Calculated properties

1. orthorhombic TmCoSn [Pnma, no. 62]: GGA-PBE (remark: 4f levels left out) calculated Eg sampled on the k-grid (possibly larger than the full-zone gap, set to 0 when less than 0.1 eV) 0.00 eV
2. Fe6CoPt [P4/mmm]: GGA-PBE lattice constant a 4.111 Å, cell parameter along the c axis 5.829 Å, D_calc 9.928 g/cm³, ⟨dNN⟩ 2.499 Å, smallest first-neighbour distance of cobalt 2.477 Å, longest Co bond length in the first coordination shell 2.477 Å
3. L12 Pt3Ag [Pm-3m, no. 221]: PW91 isotropic Poisson ratio (VRH) 0.367, polycrystalline longitudinal elastic wave velocity vl 3.899 km/s, transverse elastic wave velocity in the polycrystal 1.787 km/s, elastic-constant Debye temperature TD 237.7 K
4. orthorhombic Tm3Co4Ga4 [Immm, no. 71]: GGA-PBE enthalpy of formation -0.41 eV atom⁻¹
5. M'-YTaO4 [P2/c]: GGA-PBE me* 1.72 m₀
6. tetragonal ordered InP0.5As0.5 [P-4m2, no. 115], +1% biaxial strain in the (100) plane: GGA-PBEsol (remark: doubtful: so small a gap may close between the k-points) calculated band gap 0.04 eV
7. hafnon (hafnium orthosilicate): GGA-PBEsol (remark: doubtful) me* 4.37 m₀
8. trigonal Mo3ReS5Se3 [P3m1, no. 156], +1.6% biaxial strain in the (0001) plane, other dimensions held: PBE+D3(BJ) D(E) averaged from about 0.4 eV below to about 0.4 eV above EF 0.240 states/eV per atom, spin polarization near the Fermi level 15.62 %, maximum site-projected spin moment 0.289 μB, elastic strain energy 5.876 meV per atom, average in-plane normal stress (+ tensile, − compressive) 3.142 GPa
9. rhombohedral ordered Sn0.1Ge0.7Si0.2 [R3m, no. 160]: PET-OMat-S (machine-learned potential) C44 35.47 GPa
10. rhombohedral ordered GaAs0.2Sb0.8 [R3m, no. 160], +2% biaxial strain in the (10-10) plane: GGA-PBE D(E) averaged from about 0.2 eV below to about 0.2 eV above EF 0.024 states/eV per atom
11. D03 Fe3Ga: r²SCAN D(E) averaged from about 0.2 eV below to about 0.2 eV above EF 0.909 states/eV per atom, mean Fermi velocity ⟨vF⟩ 3.047 10⁵ m/s, spin polarization near the Fermi level -62.07 %, maximum site-projected spin moment 2.551 μB; vs measured: ordered moment 1.5 μB (for Fe, 298 K, site A)
12. cubic NiCo2Te4 [Fd-3m, no. 227]: GGA-PBEsol enthalpy of formation -0.26 eV atom⁻¹
13. monoclinic Li2TaNbO6 [C2/m, no. 12]: GGA-PBE (remark: doubtful) me* 3.92 m₀
14. rhombohedral Nb4TiCN4 [R3m, no. 160], at 7.5 GPa: r²SCAN lattice constant a 3.073 Å, cell parameter along the c axis 38.05 Å, D_calc 7.804 g/cm³, ⟨dNN⟩ 2.158 Å
15. tetragonal SnCd2Se3 [I4/mmm, no. 139], +2.4% biaxial strain in the (100) plane: GGA-PBE D(E) averaged from about 0.2 eV below to about 0.2 eV above EF 0.191 states/eV per atom, elastic strain energy 7.754 meV per atom, average in-plane normal stress (+ tensile, − compressive) 2.058 GPa
16. B4 zinc(II) oxide, -2% uniaxial strain along [11-20]: GGA-PBE mean atomic volume 12.3 Å³ per atom; vs measured: unstrained ZnO (P63mc): volume 11.90 Å³/atom (293 K, diffraction)
17. trigonal RuCu9Al2 [P-3m1, no. 164], at 10 GPa: r²SCAN mean atomic volume 11.5 Å³ per atom
18. BiSbSeTe2, two-dimensional crystal, +3.2% uniaxial strain in its plane, at right angles to a shortest lattice vector: GGA-PBEsol me* 0.09 m₀
19. orthorhombic PTaO4 [Cmmm, no. 65], +2% uniaxial strain along [010]: PET-OMAD-S (machine-learned potential) mean atomic volume 9.7 Å³ per atom
20. CsCl-type NiMn, +2% biaxial strain in the (001) plane, other dimensions held: GGA-PBE net spin moment 2.24 μB/atom
21. Cr [Im-3m]: optB88-vdW (remark: doubtful) D(E) averaged from about 0.2 eV below to about 0.2 eV above EF 0.699 states/eV per atom, mean Fermi velocity ⟨vF⟩ 5.359 10⁵ m/s, VRH shear modulus G 137.3 GPa, aggregate Young's modulus Y (VRH) 353.3 GPa, C11 521.3 GPa, C12 152.5 GPa; vs measured: shear modulus 121 GPa (treated as isotropic solid), Young's modulus 279 GPa (bcc), C11 339.8 GPa (bcc, 298 K), C12 67 GPa (bcc)
22. Hg3S2Se [I-4m2], on the lattice of Cd3S2Se: GGA-PBEsol ⟨dNN⟩ 2.548 Å, ⟨d⟩ from the Hg site to its 4 NNs 2.563 Å
23. tetragonal Pb2ZrSnO6 [P4mm, no. 99]: RPBE mean atomic volume 15.1 Å³ per atom
24. rock salt silver(I) chloride, +1.5% uniaxial strain along [110], other dimensions held: MACE-MPA-0+D3(BJ) (machine-learned potential) elastic strain energy 0.812 meV per atom, axial stress under uniaxial loading (tensile positive) 0.806 GPa
25. tetragonal TiYAl2O6 [I-42m, no. 121]: SevenNet-l3i5 (machine-learned potential) softest optical mode frequency at q = 0 (negative if unstable) -262.1 cm^-1
26. α-Mg3Bi2 [P-3m1]: vdW-DF-C09 enthalpy of formation -0.24 eV atom⁻¹; vs measured: formation enthalpy -36.5 kcal/mol, or -0.317 eV/atom
27. monoclinic Na2CoFeF6 [C2/m, no. 12]: GGA-PBE ⟨d⟩ from the Co site to its 6 NNs 2.096 Å
28. trigonal ordered In0.5Ga0.5P [P3m1, no. 156], +1.6% biaxial strain in the (0001) plane, other dimensions held: PBE+D3 (remark: without LO-TO splitting) top zone-centre optical mode 339 cm^-1; vs measured: unstrained In0.5Ga0.5P (alloy, F-43m): highest zone-centre phonon 372 cm⁻¹ (infrared transmission)
29. tetragonal TiNiSi2 [P4/mmm, no. 123]: GGA-PBEsol enthalpy of formation -0.60 eV atom⁻¹
30. rock salt hafnium mononitride [Fm-3m, no. 225], +1% biaxial strain in the (001) plane: SevenNet-l3i5 (machine-learned potential) elastic strain energy 3.882 meV per atom, average in-plane normal stress (+ tensile, − compressive) 5.240 GPa
31. cubic cesium lead tribromide: LAK hole effective mass mh* harmonically averaged over directions 0.209 m₀; vs measured: CsPbBr3 (Pnma): hole mass 0.26 m_e (angle-resolved photoelectron spectroscopy)
32. Ba2TiSnO6 [Fm-3m], at 2 GPa: GGA-PBEsol lattice constant a 8.072 Å, D_calc 6.785 g/cm³, ⟨dNN⟩ 2.156 Å, smallest first-neighbour distance of titanium 1.970 Å, longest Ti bond length in the first coordination shell 1.970 Å, ΔV/V -1.152 %